Calculated properties

formula, symmetry, system, measured, functional, remark, result
RuPt2Ni2Al5, "P4mm, #99", -, -, PBEsol, -, E_form -0.80 eV atom⁻¹
C2H12N12O4, "C2/c, #15", P = 3 GPa, -, LDA, -, electron band mass 8.16 m₀
Fe6Cu3PdNi2, "P4/mmm, #123", (001) in-plane biaxial strain of -2.25%, -, HSE06, -, density of states within about 0.4 eV of the Fermi energy 0.401 states/eV per atom; spin polarization near the Fermi level -46.04 %; maximum local spin moment 3.223 Bohr magnetons
Mg4Pt2Ag, "R-3m, #166", (0001) in-plane biaxial strain of -1.6%, -, MN12-L, -, density of states within about 0.2 eV of the Fermi energy 0.360 states/eV per atom
barium bismuthate, "Pm-3m, #221", P = 2 GPa, BaBiO3 (C2/m) at ambient pressure: volume = 16.42 Å³/atom (diffraction), PBEsol, -, V/N 16.3 A^3/atom
Se2S, P1, "-3.6% biaxial strain in the (001) plane, other dimensions held", -, N12-SX, -, electron band mass 0.43 m₀
C3H3BrN2O3, "P21/m, #11", P = 2 GPa, -, r2SCAN+rVV10, -, calculated smallest valence-to-conduction band gap at the same k-point 3.056 eV
Pt2CuZn, I4/mmm, -, -, PBEsol, -, density of states within about 0.2 eV of the Fermi energy 0.360 states/eV per atom; average electron speed at the Fermi level 7.831 10⁵ m/s; G_H 69.19 GPa; polycrystalline Young's modulus (Hill) 187.4 GPa; C11 295.0 GPa; C12 175.0 GPa
rubidium tantalate, "Pm-3m, #221", at the lattice parameters of KTaO3, -, r2SCAN, -, calculated bandgap 2.60 eV
PbCd4S5, "I4/mmm, #139", at the lattice parameters of PbCd4Se5, -, r2SCAN, -, mean nearest-neighbour distance 2.766 angstrom; average nearest-neighbor distance at the 6-coordinate S site 2.899 angstrom
Pb2Bi2S3Po2, P-3m1, -, -, PET-MAD-S 1.6 (machine-learned potential), doubtful: it includes the strain energy of another functional's geometry, E_form -0.44 eV atom⁻¹
LiRuPb2O6, R3, -, -, r2SCAN, -, V/N 12.4 A^3/atom
Co3Ga2In2, "R-3m, #166", +1.5% biaxial (10-10) strain at constant perpendicular cell length, -, r2SCAN, -, calculated bandgap 0.00 eV
FePtNi4, "C2/m, #12", -, -, PBEsol, -, density of states within about 0.2 eV of the Fermi energy 0.843 states/eV per atom; spin polarization near the Fermi level -56.18 %; maximum local spin moment 2.820 Bohr magnetons
AlBiSe, "Pnma, #62", -, -, PET-OMat-S (machine-learned potential), -, B_0 18 GPa
V6Ni3Pt, Amm2, -, -, PET-OMat-S (machine-learned potential), -, V/N 12.7 A^3/atom
C3H7NO2Te, "P212121, #19", -, -, rVV10, doubtful, hole effective mass (harmonic mean over directions) 4.808 m₀
YHf4Co5, "P4/mmm, #123", -, -, r2SCAN, -, V/N 15.9 A^3/atom
Zr4Fe7Ge6, "Im-3m, #229", (001) in-plane biaxial strain of +1.5%, -, r2SCAN, -, density 7.493 g/cm3; mean nearest-neighbour distance 2.590 angstrom; minimum first-shell coordination distance d_min of Fe 2.502 angstrom; distance from iron to the furthest atom in its first coordination sphere 2.553 angstrom; strain perpendicular to the (001) plane -1.746 %
ScNiC2, "Amm2, #38", -, -, RPA@PBEsol, doubtful: it includes the strain energy of another functional's geometry, E_form -0.34 eV atom⁻¹
Ti2Ni4ZnAl, "P-3m1, #164", -1.2% [1-100] uniaxial strain, -, BEEF-vdW, -, V/N 13.5 A^3/atom
Ta2NbMo3, "R-3m, #166", -, -, LDA (VWN)+SOC, -, density of states within about 0.2 eV of the Fermi energy 0.831 states/eV per atom
Sb5Se2, "I4/mmm, #139", -, -, r2SCAN+D3(BJ), doubtful, density of states within about 0.2 eV of the Fermi energy 0.470 states/eV per atom
Si2CGe, "C2/m, #12", -, -, BLYP, -, average electron speed at the Fermi level 6.646 10⁵ m/s
NiRu6Al, "P4/mmm, #123", at the lattice parameters of NiCu6Al, -, MACE-MPA-0 (machine-learned potential), -, B_0 553 GPa
TiCo2CuAl2, Amm2, -, -, PBEsol, -, E_form -0.46 eV atom⁻¹
CaTiGeO5, C2/c, -, -, MACE-MPA-0 (machine-learned potential), -, E_form -2.78 eV atom⁻¹
C6H6IAs, "P21/m, #11", -, -, r2SCAN+D3(BJ), -, calculated smallest valence-to-conduction band gap at the same k-point 2.760 eV
La2GaAl2Pb, "P-6m2, #187", at the lattice parameters of La2GaAl2Ge, -, HSE06, -, calculated bandgap 0.00 eV
Al8As3Sb5, R3m, R3m order with 38% unlike pairs, -, PBEsol, -, energy relative to the R3m ordering with 25% unlike pairs 0.899 meV atom⁻¹
K3Zn2F7, I4/mmm, -, -, G0W0+BSE, -, k (193 nm) 0.000
Ag2BiSbS2Cl4, "Amm2, #38", -, -, LDA, -, V/N 21.8 A^3/atom